Calculated properties

According to HSE06, a neutral Te vacancy (site 2 of 5) in CdHgZn3Te5 (Cm) (30-atom cell) (remark: doubtful: the cell, or its vacuum, may be too small for this result) has a calculated maximum bandgap in the neighbourhood of the Fermi energy of 0.881 eV and a calculated electronic gap between occupied and empty levels of 0.881 eV. At the TASK level, Ga substituting for Zn in ZnSiO3 (Pnc2) (1 in 8) shows a calculated maximum bandgap in the neighbourhood of the Fermi energy of 3.813 eV and a calculated electronic gap between occupied and empty levels of 0.000 eV. In the lab, SiC (P63mc) shows a band gap of 3.3 eV (2H). According to DD-r2SCANH, 2H-SiC (P63mc) has a calculated maximum bandgap in the neighbourhood of the Fermi energy of 3.534 eV and a calculated electronic gap between occupied and empty levels of 3.534 eV. As measured, undoped SiO2 (amorphous) has a band gap of 8.9 eV (approximate). At the HISS level, Ge substituting for Si (site 2 of 2) in SiO2 (Cc) (1 in 16) shows a calculated maximum bandgap in the neighbourhood of the Fermi energy of 8.220 eV and a calculated electronic gap between occupied and empty levels of 8.220 eV. At the rVV10 level, cadmium at the mercury position in HHgOF (#19) (substitution level 1/8) shows a calculated maximum bandgap in the neighbourhood of the Fermi energy of 0.948 eV and a calculated electronic gap between occupied and empty levels of 0.948 eV. At the r2SCAN level, a neutral carbon monovacancy in CsBC4N4 (#15) (40-atom supercell) shows a calculated maximum bandgap in the neighbourhood of the Fermi energy of 3.940 eV and a calculated electronic gap between occupied and empty levels of 3.940 eV. At the HSE06 level, a neutral potassium monovacancy (10-fold site) in potassium arsenide K2As3 (#69) (30-atom supercell) shows a calculated maximum bandgap in the neighbourhood of the Fermi energy of 0.797 eV and a calculated electronic gap between occupied and empty levels of 0.000 eV. Measurements on V2ZrO7 (Pa-3) find an optical gap of 2.05 eV (ceramic, 298 K, UV-vis absorption). According to SCAN0, cubic V2ZrO7 (#205) has a calculated maximum bandgap in the neighbourhood of the Fermi energy of 5.090 eV and a calculated electronic gap between occupied and empty levels of 5.090 eV. According to HSEsol, a neutral silicon-on-germanium antisite (site 3 of 6) in Ge11Si (#115) (24-atom supercell) has a calculated maximum bandgap in the neighbourhood of the Fermi energy of 0.749 eV and a calculated electronic gap between occupied and empty levels of 0.749 eV. At the r2SCAN level, arsenic at the selenium position (site 2 of 2) in Mo4SSe2Te5 (#8) (substitution level 1/4) shows a calculated maximum bandgap in the neighbourhood of the Fermi energy of 0.275 eV and a calculated electronic gap between occupied and empty levels of 0.000 eV. According to HSE06, La substituting for Sr in SrSnSeTe (Pmm2) (1 in 8) has a calculated maximum bandgap in the neighbourhood of the Fermi energy of 0.823 eV and a calculated electronic gap between occupied and empty levels of 0.000 eV. According to vdW-DF3-opt2, the beryllium cadmium selenide Be2CdSe3 (#43) has a calculated maximum bandgap in the neighbourhood of the Fermi energy of 2.236 eV and a calculated electronic gap between occupied and empty levels of 2.236 eV. In experiments on undoped SrRu2O6 (P-31m), the band gap is 0.4 eV (single crystal, 10 K, Ru L3 RIXS). At the M08-HX level, Ir substituting for Ru in SrRu2O6 (P-31m) (1 in 6) (remark: doubtful: the cells may be in different spin or electronic states, so their differences needn't come from the stated change) shows a calculated maximum bandgap in the neighbourhood of the Fermi energy of 2.464 eV. Measurements on undoped CuSiO3 (dehydrated dioptase, R-3) find a band gap of 3.52 eV (powder, 300 K, UV-VIS reflectance). According to HSE06, iron at the copper position in CuSiO3 (#51) (substitution level 1/8) (remark: not the ground state; doubtful) has a calculated maximum bandgap in the neighbourhood of the Fermi energy of 2.108 eV. At the HSE06 level, a neutral tellurium monovacancy in magnesium mercury telluride MgHgTe2 (#115) (32-atom supercell) shows a calculated maximum bandgap in the neighbourhood of the Fermi energy of 1.631 eV and a calculated electronic gap between occupied and empty levels of 1.631 eV. In the lab, undoped TlHgCl3 (Pnma) shows a band gap of 2.74 eV (single crystal, 292 K, optical absorption edge). At the HSE06 level, lead at the thallium position in thallium mercury chloride TlHgCl3 (#62) (substitution level 1/8) shows a calculated maximum bandgap in the neighbourhood of the Fermi energy of 2.397 eV and a calculated electronic gap between occupied and empty levels of 0.000 eV. At the HSE06 level, a neutral lead-on-cobalt antisite in lead cobalt fluoride PbCo2F6 (#162) (27-atom supercell) (remark: doubtful: the result may owe much to the strain of another method's geometry) shows a calculated maximum bandgap in the neighbourhood of the Fermi energy of 3.093 eV and a calculated electronic gap between occupied and empty levels of 3.093 eV. According to HSE06, tellurium at the arsenic position (site 5 of 7) in GaIn7PAs7 (#1) (substitution level 1/14) has a calculated maximum bandgap in the neighbourhood of the Fermi energy of 0.402 eV and a calculated electronic gap between occupied and empty levels of 0.000 eV. According to HSE06, a neutral Li vacancy (12-fold site) in Li10N3Br (P-6m2) (28-atom cell) has a calculated maximum bandgap in the neighbourhood of the Fermi energy of 0.876 eV, a calculated electronic gap between occupied and empty levels of 0.589 eV, a total spin moment ms of the cell of 1 Bohr magnetons and a maximum atom-resolved spin moment of 0.424 Bohr magnetons. According to r2SCAN, MnCs2F2Cl4 (#139) has a calculated maximum bandgap in the neighbourhood of the Fermi energy of 1.337 eV and a calculated electronic gap between occupied and empty levels of 1.337 eV. In the lab, undoped In2Ag2SiSe6 (Cc) shows a band gap of 1.76 eV (100 K, optical absorption edge). According to DD-PBE0, titanium at the indium position (site 1 of 2) in In2Ag2SiSe6 (#9) (substitution level 1/8) has a calculated maximum bandgap in the neighbourhood of the Fermi energy of 1.297 eV, a calculated electronic gap between occupied and empty levels of 1.297 eV, a total spin moment ms of the cell of 1 Bohr magnetons and a maximum atom-resolved spin moment of 0.883 Bohr magnetons. At the PBEsol level, bismuth at the mercury position in magnesium mercury zinc telluride MgHgZnTe3 (#8) (substitution level 1/6) shows a calculated maximum bandgap in the neighbourhood of the Fermi energy of 0.900 eV and a calculated electronic gap between occupied and empty levels of 0.000 eV. According to HSE06, Fe substituting for Zn (site 3 of 4) in Zn6SSe5 (Pmm2) (1 in 24) has a calculated maximum bandgap in the neighbourhood of the Fermi energy of 2.337 eV, a calculated electronic gap between occupied and empty levels of 2.337 eV, a total spin moment ms of the cell of 4 Bohr magnetons and a maximum atom-resolved spin moment of 3.586 Bohr magnetons. In experiments on TiO2 (Pbcn), the band gap is 3.18 eV (powder, nanostructure, valence-loss EELS and UV-VIS diffuse reflectance). According to HSE06, copper at the titanium position in TiO2-II (25% Cu substitution) has a calculated maximum bandgap in the neighbourhood of the Fermi energy of 1.852 eV, a calculated electronic gap between occupied and empty levels of 0.539 eV, a total spin moment ms of the cell of 1 Bohr magnetons and a maximum atom-resolved spin moment of 0.497 Bohr magnetons.